Simulation summary

* double perovskite Sr<sub>2</sub>CaTeO<sub>6</sub>: DFT (PBEsol) a 5.777 Å, b 5.861 Å, lattice constant c 10.02 Å, cell angle beta (conventional cell) 125.0 degrees; vs measured: a = 5.799 Å (295 K, neutron powder diffraction, on the paper's own axes)
* alpha-ZrSi, (010)-oriented surface, slab thickness = 5.7 Å: DFT (PBEsol) near-Fermi-level density of states (DOS, window half-width ≈ 0.2 eV) 0.430 states/eV per atom
* periclase (MgO), (110)-oriented surface, slab thickness = 19.3 Å: DFT (PBEsol) (remark: doubtful: it includes the strain energy of another functional's geometry) surface energy γ 2.36 J m-2; vs measured: MgO (Fm-3m): mean surface energy = 1.15 J/m² (surface enthalpy, heat of solution)
* Zr<sub>2</sub>TiN<sub>3</sub> (space group I4/mmm, tetragonal): DFT (PBE) near-Fermi-level density of states (DOS, window half-width ≈ 0.2 eV) 0.380 states/eV per atom
* Mg<sub>3</sub>Cu<sub>5</sub> (space group C222, orthorhombic), neutral vacant copper site (VCu) (site 2 of 4), Mg-rich limit, 32-atom supercell: PET-OMAD-S (machine-learned potential) ΔE<sub>f</sub> 0.65 eV
* rocksalt ZrN, (001)-oriented surface, slab thickness = 13.7 Å: revPBE near-Fermi-level density of states (DOS, window half-width ≈ 0.2 eV) 0.298 states/eV per atom
* Rh (space group Fm-3m), (311) surface, 17.1 Å film: DFT (PBE) (remark: doubtful: it includes the strain energy of another functional's geometry) surface energy γ 2.44 J m-2
* Mg<sub>3</sub>ZnS<sub>3</sub>O (space group Amm2, orthorhombic): HSE06@PBE computed electronic band gap 3.34 eV